{"formula": "CsInBr2", "sg": "R-3m", "case": "(0001) biaxial strain, ε = +0.75%", "xc": "HSE06", "calculated Eg [eV]": 3.41}
{"formula": "YZn5", "sg": "P6/mmm", "xc": "vdW-DF-cx", "calculated Eg [eV]": 0.00}
{"formula": "ordered Zn0.5Cd0.5Ga2O4", "sg": "F-43m", "xc": "DD-RSH-CAM", "calculated Eg [eV]": 4.95}
{"formula": "ScAl5N6", "sg": "P-4m2", "case": "(110) biaxial strain, ε = +0.8%", "xc": "HSE06", "calculated Eg [eV]": 3.83}
{"formula": "Y4C2SbP", "sg": "P-6m2", "xc": "HISS", "calculated Eg [eV]": 0.00}
{"formula": "white tin (elemental tin)", "case": "(110) biaxial strain, ε = +1%", "xc": "HSE06", "calculated Eg [eV]": 0.00, "experiment": "unstrained Sn (I41/amd): band gap = 0 eV (a metal, no gap)"}
{"formula": "ScGaSe2O6F2", "sg": "Pm", "xc": "DSH", "calculated Eg [eV]": 6.37}
{"formula": "Tl2VF6", "sg": "Fm-3m", "xc": "PBEsol", "calculated Eg [eV]": 0.00}